First-principles data

vdW-DF2 run on TiTa4Mo (F-43m) finished: calculated band-gap energy = 0.00 eV
PBEsol run on Ga2Al2N3P (Cm), +2% uniaxial strain along [001] finished: average volume per atom = 13.1 Å³/atom
AM05 run on Mg3CdS4 (P-43m) finished: average volume per atom = 23.7 Å³/atom
PBEsol run on Ga2Se3 (P61), +0.5% biaxial strain in the (10-10) plane finished: average volume per atom = 24.8 Å³/atom; vs observed: unstrained Ga2Se3 (Cc): volume = 24.56 Å³/atom (diffraction)
r2SCAN run on CrRhPtPd (P4mm), +1.5% biaxial strain in the (100) plane finished: DOS within ~0.4 eV of E_F = 0.832 states/eV per atom, largest local magnetic moment (spin contribution) = 2.861 Bohr magnetons, strain energy per atom = 8.257 meV/atom, average in-plane normal stress (+ tensile, − compressive) = 6.104 GPa
HSE06 run on Ba2CrNbO6 (Fm-3m), +0.8% uniaxial strain along [111] (remark: not the ground state) finished: largest local magnetic moment (spin contribution) = 2.805 Bohr magnetons
rev-vdW-DF2+U run on C10H24Cu2N4O8 (P-1) (remark: not the ground state) finished: calculated band-gap energy = 1.23 eV
MACE-MPA-0 (machine-learned potential) run on Co7GeSi6 (P4/mmm) finished: average volume per atom = 10.7 Å³/atom
HSE06 run on R-diniobium pentoxide (C2/m), +2.4% uniaxial strain along [001] finished: first-shell Nb bond distance (max.) = 2.314 Å, mean lateral strain ε_lat = -0.366 %
PBEsol run on CuCr2S4 (Fd-3m), started as Fd-3m finished: average volume per atom = 16.2 Å³/atom; vs observed: volume = 16.86 Å³/atom (diffraction)
r2SCAN run on bismuth monotelluride (F-43m) finished: density = 6.026 g/cc, average nearest-neighbor distance ⟨d_NN⟩ = 3.111 Å, lattice constant a = 7.186 Å, shortest distance between bismuth and a neighbouring atom = 3.111 Å; vs observed: BiTe (tsumoite, P-3m1): density = 8.16 g/cm³ (measured specific gravity)
HSE06 run on Li5SbO5 (C2/m) finished: average volume per atom = 9.7 Å³/atom; vs observed: volume = 9.64 Å³/atom (diffraction)
PBEsol run on Ag2Li2TiS4 (I-42m) finished: average volume per atom = 20.2 Å³/atom
r2SCAN+D3(BJ) run on C26H8Cl2F14N2O4 (P-1) (remark: doubtful: two programs disagree under rVV10) finished: electron band mass = 3.88 m_e
PBEsol run on Ti12HfIn3 (Imm2), at 6 GPa finished: average volume per atom = 16.8 Å³/atom
HSE06+D3(BJ) run on Ni3Nb2S8 (P-3m1) (remark: not the ground state) finished: largest local magnetic moment (spin contribution) = 1.485 Bohr magnetons